Simulation summary

| Formula | Space group | Theory | Result | experiment |
|---|---|---|---|---|
| alpha-sodium iridate | - | HSEsol | lattice constant a 5.411 Å; lattice constant b 9.320 Å; lattice constant c 5.529 Å; cell angle β 109.35 degrees | a = 5.427, b = 9.395, c = 5.614 Å (monoclinic honeycomb, single crystal, x-ray diffraction, on the paper's own axes) |
| spinel ZnCr2Se4 | - | r²SCAN | lattice constant a 10.536 Å | a = 10.486 Å (cubic spinel, 50 K, synchrotron X-ray powder diffraction) |
| sodium hexafluoroaluminate | P2_1/c, #14 | r2SCAN0 | lattice constant a 5.320 Å; lattice constant b 5.549 Å; lattice constant c 9.301 Å; cell angle β 124.57 degrees | a = 5.414 Å (monoclinic alpha phase, 295 K, P21/n setting, diffraction, on the paper's own axes) |
| B1 strontium sulfide | - | GGA-PBEsol | lattice constant a 5.970 Å | a = 6.02 Å (298 K) |
| PtHg2 | P4/mmm, #123 | r2SCAN+rVV10 | lattice constant a 4.725 Å; lattice constant c 2.946 Å | a = 4.68, c = 2.91 Å |
| barium hexaboride | Pm-3m, #221 | BEEF-vdW | lattice constant a 4.273 Å | a = 4.28 Å (CaB6 type, X-ray diffraction) |
| B2 YIr | - | r2SCANh | lattice constant a 3.413 Å | a = 3.4 Å |
| fct iron platinum | - | rev-vdW-DF2 | lattice constant a 2.738 Å; lattice constant c 3.652 Å | a = 2.719, c = 3.722 Å (CuAu type (L1_0), primitive tetragonal cell, c/a = 1.369) |